Computed values

GaNbO4 (P-1)
functional: GGA-PBEsol
remark: doubtful: it relaxed to a cell whose proportions differ from the given one's by over 8%
volume: 12 Å³/atom
measured: GaNbO4 (C2): volume = 12.59 Å³/atom (diffraction)

C7H8N2O2 (Cc)
functional: HSE06+D3
lattice constant a: 10.71 Å
lattice constant b: 11.45 Å
lattice constant c: 7.536 Å
density: 1.458 g/cm³
mean distance to the nearest neighbour: 1.142 Å
β of the conventional cell: 131.4 °
measured: b = 11.63 Å (single crystal, 150 K, single-crystal X-ray diffraction, on the paper's own axes)

Ge2RuY3Zn3 (P-62m)
functional: HSE06 hybrid DFT
volume: 20 Å³/atom

Cr7Ga (I4/mmm)
functional: rMS-RPBEl
remark: doubtful: it includes the strain energy of another functional's geometry
energy of formation: 0.1 eV/atom

Heusler FeCo2Ge (Fm-3m)
functional: CHGNet 0.3.0 (machine-learned potential)
volume: 12 Å³/atom

FePt2Rh (I-4m2)
functional: GGA-PBEsol
energy of formation: -0.1 eV/atom

Al3Co2Nb3 (P-62m)
functional: GGA-PBEsol
lowest optical phonon at the zone centre (negative if imaginary): 129.4 cm⁻¹

Cu4O3 (I41/amd), +0.75% [100] uniaxial strain
functional: HSE06 hybrid DFT
remark: doubtful
calculated band gap: 1.8 eV
measured: Cu4O3 (I41/amd): band gap = 1.5 eV (film, optical absorption)

OTi2Zr2 (P4/mmm), under biaxial strain of -1.6% in the (110) plane
functional: MACE-MPA-0 (machine-learned potential)
energy relative to the unstrained cell: 6.430 meV/atom
mean in-plane stress, positive in tension: -3.914 GPa

CFe2RuZn (P4/mmm), at 10 GPa
functional: GGA-PBEsol
change in volume: -4.022 %

elpasolite Cs2F6GaK, +3% [001] uniaxial strain
functional: GGA-PBEsol
volume: 18 Å³/atom

GeO8SrV2 (P-3)
functional: HSEsol
calculated band gap: 4.7 eV